Formula  Space group  Case  Functional  Remark  Result  measured
La3TiAl2O9  No. 123  +2% biaxial strain in the (001) plane  PBE  -  electronic density of states near the Fermi level (within about 0.4 eV) 0.169 states/eV per atom; electron spin polarization in an energy window around EF 41.74 %; maximum site-projected spin moment 0.593 μ_B  -
Ga2NAs  No. 8  +0.5% biaxial strain in the (001) plane  r2SCAN+D4  -  electronic density of states near the Fermi level (within about 0.4 eV) 0.053 states/eV per atom  -
Zr3Ti2Si3  No. 193  -  PBEsol  -  electronic density of states near the Fermi level (within about 0.4 eV) 0.581 states/eV per atom  -
HgSi4  Fmmm  -  LDA  -  electronic density of states near the Fermi level (within about 0.4 eV) 0.335 states/eV per atom  -
ZrP2  Pnma  -1.5% uniaxial strain along [010], other dimensions held  LDA  doubtful: the average over energy may be far from the value at the Fermi level itself, and can even change the other way  electronic density of states near the Fermi level (within about 0.4 eV) 0.179 states/eV per atom  -
Pt2S2SeTe  No. 8  -  PBE+D3(BJ)  -  electronic density of states near the Fermi level (within about 0.4 eV) 0.250 states/eV per atom  -
Ruddlesden–Popper Sr4V3O10  -  -1% biaxial strain in the (001) plane  PBE  -  electronic density of states near the Fermi level (within about 0.4 eV) 0.312 states/eV per atom; electron spin polarization in an energy window around EF 23.57 %; maximum site-projected spin moment 0.462 μ_B; strain-induced change in total energy 1.992 meV per atom; mean biaxial stress (tension positive) -2.913 GPa  -
CoPdNi2Si8  No. 8  at 6 GPa  r2SCAN  -  electronic density of states near the Fermi level (within about 0.4 eV) 0.167 states/eV per atom  -
HfFe6Ge6  No. 191  -  optB88-vdW  -  electronic density of states near the Fermi level (within about 0.4 eV) 0.922 states/eV per atom; electron spin polarization in an energy window around EF -25.24 %; maximum site-projected spin moment 1.796 μ_B  ordered moment = 1.9 μB (for Fe, powder neutron diffraction at low temperature)
NbSi5C3Ge3  P3m1  +3.6% biaxial strain in the (0001) plane  RPBE  -  electronic density of states near the Fermi level (within about 0.4 eV) 0.269 states/eV per atom  -
SnSTe  P3m1  at 4 GPa  vdW-DF-cx  -  electronic density of states near the Fermi level (within about 0.4 eV) 0.405 states/eV per atom  -
TaWMo2S8  Pmm2  +3.6% uniaxial strain along [100]  r2SCAN  -  electronic density of states near the Fermi level (within about 0.4 eV) 0.211 states/eV per atom  -